{"formula": "orthorhombic B₂InP₃ (100)", "sg": "#44", "case": "film 5.1 angstroms in thickness", "xc": "DFT (LDA)", "remark": "doubtful", "DOS within ~0.2 eV of E_F [states/eV per atom]": 0.209}
{"formula": "α-gallia", "sg": "#167", "xc": "PBE+D3(BJ)", "remark": "doubtful: it includes the strain energy of another functional's geometry", "E_f [eV/atom]": -1.9, "lab value": "Ga2O3 (C2/m): formation enthalpy = -1089.8 kJ/mol (298 K)"}
{"formula": "hexagonal titanium(IV) oxide (TiO₂)", "sg": "#180", "xc": "DFT-HSE06", "theoretical electronic band gap [eV]": 5.1, "lab value": "TiO2 (anatase, I41/amd): band gap = 3.2 eV"}
{"formula": "rhombohedral GeSb₂Se₂Te₂", "sg": "#166", "case": "point defect As_{Se}, 1 out of 8", "xc": "PET-OMat-S (machine-learned potential)", "substitutional energy [eV]": 0.6}
{"formula": "W3Ni", "sg": "Pm-3m", "case": "(111) surface, 11.2 Å film", "xc": "optB88-vdW", "remark": "doubtful: it includes the strain energy of another functional's geometry", "surface energy σ [J m-2]": 2.9}
{"formula": "FePd", "sg": "R-3m", "case": "(11-20) surface, 9.5 Å film", "xc": "DFT-PBE", "magnetic moment [μ_B/atom]": 1.6}
{"formula": "wurtzite zinc telluride (11-20)", "case": "film 8.6 angstroms in thickness", "xc": "DFT-PBEsol", "E_vac − E_CBM [eV]": 3.2, "lab value": "ZnTe (F-43m): electron affinity = 3.5 eV (approximate value)"}
{"formula": "cubic ordered Zn₀.₇₅Cd₀.₂₅Te", "sg": "#221", "xc": "PBE+D3(BJ)", "remark": "doubtful: it includes the strain energy of another functional's geometry", "energy relative to the composition-weighted average of CdTe and ZnTe in their Fm-3m forms [meV atom⁻¹]": 28.53}
{"formula": "RhCo", "sg": "P-6m2", "case": "(11-20) surface, 6.5 Å film", "xc": "PET-OMat-S (machine-learned potential)", "surface energy σ [J m-2]": 2.4}
{"formula": "rhombohedral NiOS", "sg": "#160", "xc": "rev-vdW-DF2", "E_f [eV/atom]": -0.5}
{"formula": "ferroelectric LiTaO3", "sg": "R3c", "case": "(11-20) surface, 5.1 Å film", "xc": "PW91", "ionization energy [eV]": 6.3}
{"formula": "trigonal Al₃AsIn₃P₃Sb₂ (10-10)", "sg": "#157", "case": "film 6.3 angstroms in thickness", "xc": "RPBE+D3", "remark": "doubtful: it includes the strain energy of another functional's geometry", "surface energy σ [J m-2]": 0.5}
{"formula": "Mg5ZnO6", "sg": "Cmmm", "case": "neutral Mg vacancy (site 1 of 3), 24-atom cell", "xc": "DFT-PBEsol", "remark": "doubtful: the moment doesn't fit the electron count, so bands are partly filled on this k-mesh", "net spin magnetization integrated over the cell [μB]": 1.875, "largest single-site spin moment (m_max) [μB]": 0.199}
{"formula": "trigonal magnesium zinc sulfide (Mg₂ZnS₃)", "sg": "#164", "case": "(11-20)-oriented surface, film 7.3 angstroms in thickness", "xc": "PBE+D3", "theoretical electronic band gap [eV]": 1.6}
{"formula": "Mg5Se2Te3", "sg": "C2/m", "case": "(100) surface, 13.7 Å film", "xc": "DFT-PBE", "ionization energy [eV]": 5.2}
{"formula": "orthorhombic O₆SbSr₂V", "sg": "#38", "xc": "LDA+U", "DOS within ~0.4 eV of E_F [states/eV per atom]": 0.094, "near-E_F spin polarization [%]": 55.17, "largest single-site spin moment (m_max) [μB]": 0.836}
{"formula": "orthorhombic cadmium monoantimonide (CdSb)", "sg": "#61", "case": "(010)-oriented surface, film 8.2 angstroms in thickness", "xc": "DFT (LDA)", "E_vac − E_CBM [eV]": 4.1}
{"formula": "cubic Li-Au-Ga compound Li₂AuGa", "sg": "#216", "case": "point defect Al_{Ga}, 1 out of 8", "xc": "vdW-DF-cx", "remark": "doubtful: it includes the strain energy of another functional's geometry", "substitutional energy [eV]": 0.0}
{"formula": "rhombohedral ordered In₀.₅Ga₀.₅Se₀.₅Te₀.₅", "sg": "#160", "case": "2D slab, thickness of 2 layers", "xc": "PBE+D3(BJ)", "remark": "doubtful", "E_vac − E_CBM [eV]": 4.5}
{"formula": "Mg6SeTe5", "sg": "P-3m1", "case": "(10-10) surface, 10.7 Å film", "xc": "DFT-PBEsol", "ionization energy [eV]": 4.8}
{"formula": "trigonal ordered MoSe₀.₅Te₁.₅", "sg": "#156", "case": "point defect As_{Te} (site 1 of 3), 1 out of 12", "xc": "PET-OMat-S (machine-learned potential)", "remark": "doubtful: it includes the strain energy of another functional's geometry", "substitutional energy [eV]": 0.5}
{"formula": "W2Ta2S3Te4Se", "sg": "P3m1", "xc": "DFT (LDA)", "DOS within ~0.4 eV of E_F [states/eV per atom]": 0.502}
{"formula": "Hf2Sn2Se3S5", "sg": "P1", "case": "P substituting for S (site 1 of 5), 1 in 10", "xc": "DFT-PBE", "remark": "doubtful: it includes the strain energy of another functional's geometry", "substitutional energy [eV]": 2.5}
{"formula": "orthorhombic OSW (100)", "sg": "#65", "case": "film 10.4 angstroms in thickness", "xc": "DFT-PBEsol", "surface energy σ [J m-2]": 1.1}